PBEsol gives ZnCd3Sc2Mg2 (space group #115) (remark: without LO-TO splitting) a maximum zone-center phonon frequency (no LO-TO splitting) of 248 cm⁻¹.

PBEsol gives rubidium hexafluorotungstate(V) (space group #148) an elastic constant C44 of 4.75 GPa, a Poisson's ratio (Voigt–Reuss–Hill average) of 0.229, an aggregate compressional wave velocity V_P of 2.023 km/s, a shear sound speed (polycrystalline) of 1.200 km/s and an elastic-constant Debye temperature T_D of 154.8 K.

PBEsol predicts that Al3Zn2 (space group #166) has an E_form of 0.01 eV/atom.

r2SCAN predicts that LiO8 (space group #5) has an E_form of -0.20 eV/atom.

mBEEF predicts that BaCaTiSnO6 (space group F-43m) (remark: doubtful) has a CBM effective mass of 3.63 m_0.

G0W0+BSE gives AsF4 (space group #1) (at a pressure of 6 GPa) an exciton binding energy (lowest direct state) of 2.749 eV, an excitation energy of the lowest-lying bright excitonic state of 6.331 eV and a refractive index at 589 nm including excitonic effects of 1.623.

HSE06 gives NiSrF6 (space group #166) (at a pressure of 4 GPa) a lattice constant a of 7.013 Å, a unit-cell parameter c of 6.578 Å, a volumetric mass density of 4.628 g cm⁻³, a mean NN distance of 1.866 Å, a distance from nickel to the closest atom in its first coordination shell of 1.756 Å and a longest Ni bond length in the first coordination shell of 1.756 Å. In the lab, NiSrF6 (R-3m) at ambient pressure shows a = 7.074, c = 6.656 Å (diffraction).

PBEsol gives WZrBaO6 (space group #149) a reciprocal of the direction-averaged inverse hole effective mass of 1.111 m_0, a shear modulus (VRH average) of 35.38 GPa, a Young's modulus (Voigt–Reuss–Hill average) of 93.95 GPa, an elastic constant C11 of 203.2 GPa and an elastic constant C12 of 114.4 GPa.

PBEsol predicts that In2Ga2AlAs5 (space group I-4m2) (-1.6% biaxial strain in the (001) plane) (remark: without LO-TO splitting) has a maximum zone-center phonon frequency (no LO-TO splitting) of 369 cm⁻¹.

PBEsol gives D022 Ni3V a resistivity ρ at 300 K of 13.9 μΩ cm.

r2SCAN predicts that InSr3O (space group #221) (+2% isotropic strain within the (001) plane) has a lowest ω_opt(Γ) (< 0 if imaginary) of 77.73 cm⁻¹, a phonon contribution to the basal-plane electrical resistivity at room temperature of 65.88 μΩ cm, a c-axis resistivity due to electron-phonon scattering at room temperature of 54.38 μΩ cm, an e-ph coupling constant of 0.391 and an electronic mean free path at room temperature of 4.836 nm.

TASK predicts that Hg2BeMgS4 (space group #121) has a reciprocal of the direction-averaged inverse hole effective mass of 0.460 m_0.

HSE06 gives ZrCa6Se8 (space group #225) (at a pressure of 4 GPa) a volume of 25.3 Å³/atom.

DD-RSH-CAM gives Ca2Sr2P2S (space group #139) a theoretical minimum direct band gap of 1.727 eV.

HSE06 predicts that Hg2MgTe3 (space group #44) has a theoretical minimum direct band gap of 0.942 eV.

r2SCAN gives strontium monoaluminate (space group #62) (remark: without LO-TO splitting) a maximum zone-center phonon frequency (no LO-TO splitting) of 775 cm⁻¹.

PBEsol gives bismuth oxytelluride (space group #139) (ε = +3% along [001], all other strain components zero) (remark: without LO-TO splitting) a maximum zone-center phonon frequency (no LO-TO splitting) of 388 cm⁻¹.

optB86b-vdW predicts that CoPtO2 delafossite (+3% isotropic strain within the (10-10) plane) has a Fermi velocity averaged over the Fermi surface of 4.109 10⁵ m/s, an E_strain of 27.72 meV atom⁻¹ and a direction-averaged in-plane stress σ_ip (positive for tension) of 13.99 GPa.

PBEsol predicts that AlZnPdRh (space group #99) (using the RhPdZnGa cell parameters) has a resistivity ρ at 300 K of 7.7 μΩ cm.

r2SCAN gives Al6CuLa (space group #123) (remark: without LO-TO splitting) a maximum zone-center phonon frequency (no LO-TO splitting) of 431 cm⁻¹.

PBEsol predicts that BiY6O12 (space group #148) has a volume of 13.7 Å³/atom.

HSE06 predicts that Sn2AlFe4V (space group #166) has a theoretical minimum direct band gap of 1.368 eV.

MS-PBEl gives Pt2Ir3La (space group #191) a volume of 17.7 Å³/atom.

PBEsol gives CaRh3GaGe (space group P-6m2) (remark: without LO-TO splitting) a maximum zone-center phonon frequency (no LO-TO splitting) of 299 cm⁻¹.

WC gives InAg5 (space group #12) (remark: doubtful: it includes the strain energy of another functional's geometry) an E_form of -0.04 eV/atom.

rVV10 gives 1T-niobium(IV) telluride (at a pressure of 2 GPa) (remark: without LO-TO splitting) a maximum zone-center phonon frequency (no LO-TO splitting) of 248 cm⁻¹. Experiment gives NbTe2 (monoclinic distorted 1T, C2/m) at ambient pressure a highest zone-centre phonon of 254.1 cm⁻¹ (Raman spectroscopy).

PBEsol gives VMoTe4 (space group #187) (remark: doubtful: it includes the strain energy of another functional's geometry) an E_form of -0.24 eV/atom.

PBEsol gives KHBr2 (space group #166) a CBM effective mass of 0.43 m_0.

optB86b-vdW gives BiInO2 (space group #166) a volume of 17.0 Å³/atom.

r2SCAN predicts that K5H4Cl (space group Immm) (on the lattice of Rb5H4Cl) has a mean NN distance of 3.016 Å and a mean K-site bond distance (CN = 6) of 3.092 Å.

r2SCAN predicts that OsScLa (space group #129) has a volumetric mass density of 8.857 g cm⁻³, a lattice constant a of 4.586 Å and a mean Os-site bond distance (CN = 5) of 2.729 Å.

LDA gives ordered Zr0.5Ti0.5Si (space group #26) a N(E) within ~0.4 eV of E_F of 0.367 states/eV per atom.